optB88-vdW run on Ge2SbAsTe5 in P3m1 finished: atomic volume = 30.4 Å³/atom
PBEsol+D3(BJ) run on disilver sulfide in Fm-3m finished: atomic volume = 18.4 Å³/atom; vs lab value: Ag2S (P21/c): volume 18.90 Å³/atom (diffraction)
GGA-PBE run on ScBa2NbO6 in P4/mmm, +0.8% biaxial strain in the (001) plane finished: atomic volume = 14.4 Å³/atom
rigid-ion Morse (force field) run on Si2GeO6 in C2, -0.8% (010) biaxial strain finished: atomic volume = 13.5 Å³/atom
vdW-DF-cx run on ZrTi2VC4 in Pmmm, -2.4% (001) biaxial strain finished: atomic volume = 10.1 Å³/atom
r²SCAN run on Y2InGaO6 in R3 finished: atomic volume = 12.8 Å³/atom
PET-OMat-S (machine-learned potential) run on In5Sn in C2/m, -1.5% biaxial strain in the (010) plane (remark: doubtful: it relaxed to a cell whose proportions differ from the given one's by over 8%) finished: atomic volume = 27.4 Å³/atom
PW91 run on AgAsO2 in C2, uniaxially strained by +1% along [001] finished: atomic volume = 17.6 Å³/atom
PET-OMAD-S (machine-learned potential) run on Ru6Ge2Si in P-6, -1% (0001) biaxial strain finished: atomic volume = 13.6 Å³/atom
GGA-PBE run on Ag2GaAlS4 in C2 finished: atomic volume = 22.0 Å³/atom
GGA-PBE run on HfTiNb2N4 in Pmm2 finished: atomic volume = 10.7 Å³/atom
r²SCAN run on LiAgO in R3m finished: atomic volume = 11.9 Å³/atom
LDA run on magnesium silicon nitride in R-3m finished: atomic volume = 8.2 Å³/atom
r²SCAN run on InGaN2 in P3m1, +1.5% uniaxial strain along [1-100] finished: atomic volume = 13.6 Å³/atom
vdW-DF-cx run on Hf2ZrS6 in R-3, -1% (0001) biaxial strain finished: atomic volume = 21.2 Å³/atom
revPBE run on Pb2ZrGeO6 in Amm2, -2.4% (100) biaxial strain finished: atomic volume = 14.0 Å³/atom
GGA-PBE run on Mn4AuZn3 in P4/mmm, uniaxially strained by +1% along [100] finished: atomic volume = 14.5 Å³/atom
LDA run on GeTiO4 in Cmmm finished: atomic volume = 9.6 Å³/atom
MACE-MPA-0 (machine-learned potential) run on Co3Pt3Ni2 in R3m finished: atomic volume = 13.1 Å³/atom
WC run on Ba2ZrTiO6 in Pmm2 finished: atomic volume = 13.8 Å³/atom
GGA-PBEsol run on indium metal in I41/amd finished: atomic volume = 26.6 Å³/atom; vs lab value: In (I4/mmm): volume 25.49 Å³/atom (diffraction)
GFN1-xTB (tight binding) run on Ge3C in P-4m2, +1.2% (110) biaxial strain finished: atomic volume = 18.3 Å³/atom
GGA-PBE run on Zr4V4W3Re in C2/m, +1% uniaxial strain along [100] finished: atomic volume = 17.5 Å³/atom
SevenNet-l3i5+D3(BJ) (machine-learned potential) run on In6AlAs4Sb3 in Imm2, +0.5% (001) biaxial strain finished: atomic volume = 30.5 Å³/atom